DFT results

compound	symmetry	system	theory	remark	result	measured
ordered Sn1.5Ge1.5N4	Pm	ε_biax = +3% in the (001) plane, all other strains zero	DFT-PBEsol	-	E(ε) − E(0) 19.02 meV atom⁻¹; mean in-plane stress σ∥ (positive = tensile) 7.168 GPa	-
BiNbSe4	-	sheet, +1.5% uniaxial strain in its plane, at right angles to a shortest lattice vector	HSEsol	-	E_vac − EF 5.75 eV	-
Au-Ag-Cu-Al compound Au3Ag2Cu2Al2	P3m1	-	DFT-r2SCAN	-	density of states N(E) averaged over approximately EF ± 0.2 eV 0.266 states/eV per atom	-
ZnSnBr6	-	sheet, on the lattice of ZnGeBr6	HSE06@PBE	-	theoretical bandgap 3.15 eV	-
Li-In-Pb-Sn compound Li4In2PbSn	R-3m	-	r2SCAN+D3(BJ)	-	density of states N(E) averaged over approximately EF ± 0.2 eV 0.300 states/eV per atom	-
Hf3Si3N8	P-6	-	HSEsol	-	theoretical smallest valence-to-conduction band gap at the same k-point 3.386 eV	-
ordered Hg0.625Zn0.375S0.125Se0.875	R3m	-	PET-OMat-S (machine-learned potential)	-	K0 47 GPa	-
tungsten platinum silicide WPt3Si4	Pm	-	DFT-r2SCAN	-	average volume per atom 15.0 Å³ per atom	-
sodium platinum vanadium fluoride NaPtVF6	P42nm	-	PBE+U	-	lattice parameter along the a axis 5.002 angstrom; c-axis length 10.09 angstrom	-
ordered Cd0.2Zn0.8S	R3m	-	Stillinger-Weber (force field)	-	lowest zone-center optical phonon frequency (negative if imaginary) 46.80 cm⁻¹	-
HfSi5N8	R-3m	-	revTPSS	-	theoretical bandgap 1.87 eV	-
wurtzite ZnO	-	-2% strain applied along the [0001] axis	PBE0@PBE	-	theoretical bandgap 3.22 eV	unstrained ZnO (P63mc): band gap = 3.2 eV (300 K)
monoclinic HfO2	P21/c	-	HSE06@PBE	-	theoretical bandgap 5.84 eV	band gap = 6.0 eV (monoclinic, approximate)
Co-Ni-Cu compound CoNi4Cu5	P-6m2	biaxially strained by +1.5% in the (0001) plane	DFT-PBEsol	-	average volume per atom 11.0 Å³ per atom	-
palladium cobalt silicide PdCoSi2	Pmc21	-	PET-OMat-S (machine-learned potential)	-	ΔEf -0.53 eV atom⁻¹	-
Sn2SSe3	P-3m1	+2% uniaxial strain along [1-100]	PBE+D3(BJ)	-	electron effective mass m* 0.29 mₑ	-
M-YTaO4	C2/c	-	DFT-r2SCAN	-	minimum pair distance r_min around Ta sites 1.867 angstrom	-
cubic GeSe	-	-	revPBE	-	average volume per atom 24.2 Å³ per atom	GeSe (Pnma): volume = 22.57 Å³/atom (diffraction)
Ge3Si3N8	C2	-3% uniaxial strain along [001], other dimensions held	PET-OMAD-S (machine-learned potential)	-	E(ε) − E(0) 9.501 meV atom⁻¹; uniaxial stress (+ tensile, − compressive) -9.851 GPa	-
ordered NbW0.5Mo0.5S4	Pmm2	ε_biax = +3% in the (010) plane, all other strains zero	r2SCAN+rVV10	-	density of states N(E) averaged over approximately EF ± 0.4 eV 0.391 states/eV per atom; E(ε) − E(0) 28.87 meV atom⁻¹; mean in-plane stress σ∥ (positive = tensile) 7.622 GPa	-
CdZn2STe2	Cm	-	MACE-MPA-0 (machine-learned potential)	-	lowest zone-center optical phonon frequency (negative if imaginary) 47.03 cm⁻¹	-
Ga2AlN2As	P3m1	-	MACE-MPA-0 (machine-learned potential)	-	average volume per atom 14.5 Å³ per atom	-
Hf2NbN3	P-3m1	-	PET-OMAD-S (machine-learned potential)	-	average volume per atom 11.1 Å³ per atom	-
delta2-MoN	-	-	RPBE	-	density of states N(E) averaged over approximately EF ± 0.2 eV 0.495 states/eV per atom; average electron speed at the Fermi level 6.638 10⁵ m/s	-
ordered Ge0.75Si0.25	P-3m1	-	DFT (LDA)	without LO-TO splitting	highest optical phonon frequency at Γ 398 cm⁻¹	-
Mn2AuZn	P4/mmm	-2.25% uniaxial strain along [001], other dimensions held	CHGNet 0.3.0 (machine-learned potential)	-	E(ε) − E(0) 4.272 meV atom⁻¹; uniaxial stress (+ tensile, − compressive) -3.575 GPa	-
magnesium zinc telluride MgZn2Te3	P3m1	-	TASK	-	electron effective mass m* 0.17 mₑ	-
Ca3PF3	Pm-3m	-	SevenNet-0 (machine-learned potential)	without LO-TO splitting	highest optical phonon frequency at Γ 388 cm⁻¹	-
Zn-Al compound ZnAl2	P-3m1	-	DFT-PBEsol	doubtful: the k-mesh, or the interpolation on it, may be too coarse; without LO-TO splitting	highest optical phonon frequency at Γ 275 cm⁻¹	-
zirconium silver antimonide Zr5AgSb3	P63/mcm	-0.8% strain applied along the [11-20] axis	PET-OMat-S (machine-learned potential)	-	average volume per atom 21.5 Å³ per atom	-
MgCdZn2S4	P3m1	+1% biaxial strain in the (0001) plane	mBJ	-	theoretical bandgap 3.20 eV	-
ordered Ta0.2Nb0.8P	P-6m2	biaxially strained by -2% in the (0001) plane	DFT-PBEsol	-	lattice parameter along the a axis 3.222 angstrom; c-axis length 16.88 angstrom; theoretical density 7.742 g/cc; average nearest-neighbor distance ⟨dNN⟩ 2.511 angstrom; minimum first-shell coordination distance d_min of Nb 2.509 angstrom; first-shell Nb bond distance (max.) 2.512 angstrom	-